{"formula": "CoPd2NiSi4", "sg": "Pm", "case": "-1% biaxial strain in the (001) plane", "xc": "PBEsol", "average volume per atom [Å³/atom]": 12.9}
{"formula": "CdZn3S2Se2", "sg": "Pmm2", "xc": "PBEsol", "polycrystalline transverse sound velocity [km s⁻¹]": 2.294, "elastic Debye temperature θ_D [K]": 273.0}
{"formula": "gamma-MoNi₃", "case": "biaxial ε_∥ = +0.8%, (001) plane", "xc": "r²SCAN", "average volume per atom [Å³/atom]": 11.7, "experiment": "unstrained MoNi3 (Pmmn): volume 11.90 Å³/atom (diffraction)"}
{"formula": "cubic LiCoC₄O₄", "sg": "P-43m", "xc": "DD-RSH-CAM", "calculated E_g (direct) [eV]": 7.521}
{"formula": "tetragonal Ta₃Fe₂Au", "sg": "P4/mmm", "xc": "PET-OMat-S (machine-learned potential)", "average volume per atom [Å³/atom]": 15.4}
{"formula": "cubic perovskite TlCaF₃", "xc": "MS1", "average volume per atom [Å³/atom]": 18.2}
{"formula": "tetragonal Zr₄VC₄", "sg": "I4/m", "xc": "r²SCAN", "incompressibility [GPa]": 184}
{"formula": "rhombohedral DyCsSe₂", "sg": "R-3m", "xc": "PBEsol", "calculated energy gap [eV]": 0.00}
{"formula": "tetragonal LuFeNSe", "sg": "P4/mmm", "xc": "PBEsol+SOC", "remark": "not the ground state", "calculated energy gap [eV]": 0.00}
{"formula": "monoclinic ZnInGeAs₃", "sg": "Cm", "xc": "PBEsol", "heat of formation [eV atom⁻¹]": -0.13}
{"formula": "tetragonal NbMoTi₆", "sg": "P4/mmm", "xc": "r2SCAN+rVV10", "heat of formation [eV atom⁻¹]": 0.08}
{"formula": "tetragonal FeNi₅As", "sg": "P4/mmm", "case": "P = 7.5 GPa", "xc": "HSE06", "electronic DOS in a window of about ±0.2 eV centered on the Fermi energy [states/eV per atom]": 0.155, "electron spin polarization in an energy window around E_F [%]": 3.63, "largest single-site spin moment (m_max) [μ_B]": 3.547}
{"formula": "monoclinic Ag₂SbAlTe₄", "sg": "C2", "xc": "HSE06", "heat of formation [eV atom⁻¹]": -0.23}
{"formula": "Ni3AuSn2Sb", "sg": "Cm", "case": "+1% biaxial strain in the (001) plane", "xc": "HSE06", "electronic DOS in a window of about ±0.2 eV centered on the Fermi energy [states/eV per atom]": 0.340}
{"formula": "tetragonal AlGaS₂Te", "sg": "P4₃", "xc": "r²SCAN", "average volume per atom [Å³/atom]": 25.8}
{"formula": "trigonal BeCdHgSe₃", "sg": "P3m1", "xc": "mTASK", "calculated energy gap [eV]": 1.47}
{"formula": "tetragonal Cs₂N₃Cl", "sg": "P4/mbm", "xc": "PBEsol+D3(BJ)", "remark": "doubtful", "orientationally averaged effective hole mass (harmonic average) [mₑ]": 2.342}
{"formula": "monoclinic Na₂Pt₄SeS₅", "sg": "Cm", "xc": "HSE06", "remark": "doubtful: two programs disagree under PBEsol", "orientationally averaged effective hole mass (harmonic average) [mₑ]": 0.921}
{"formula": "monoclinic Nb₂TiSe₆", "sg": "C2/m", "xc": "r2SCAN+D3(BJ)", "average volume per atom [Å³/atom]": 22.4}
{"formula": "tetragonal manganese dihydride (MnH₂)", "sg": "I4/mmm", "case": "P = 5 GPa", "xc": "HSE06", "remark": "not the ground state", "magnetic moment per atom [μB/atom]": 0.00}
{"formula": "trigonal Ca₂CdO₃", "sg": "P-3m1", "case": "keeping the Ca₂MgO₃ lattice", "xc": "MACE-MPA-0 (machine-learned potential)", "G_VRH [GPa]": 79.35, "E_Hill [GPa]": 207.0, "C11 [GPa]": 283.6, "C12 [GPa]": 120.8, "C13 [GPa]": 127.0, "C33 [GPa]": 268.1}
{"formula": "trigonal In₃Ga₂BSb₆", "sg": "P3m1", "case": "under biaxial strain of +2% in the (11-20) plane, other dimensions fixed", "xc": "PET-OMat-S (machine-learned potential)", "total energy per atom referenced to zero strain [meV/atom]": 7.554, "average in-plane stress (σ_xx + σ_yy)/2 (tensile > 0) [GPa]": 1.859}
{"formula": "HfSnPt2S8", "sg": "C2/c", "xc": "HSE06", "remark": "doubtful: it includes the strain energy of another functional's geometry", "relative energy vs. the C2/m ordering with 67% heteroatomic pairs [meV/atom]": -5.311}
{"formula": "orthorhombic Y₄Al₅Zn", "sg": "Amm2", "xc": "OFR2", "electronic DOS in a window of about ±0.2 eV centered on the Fermi energy [states/eV per atom]": 0.772}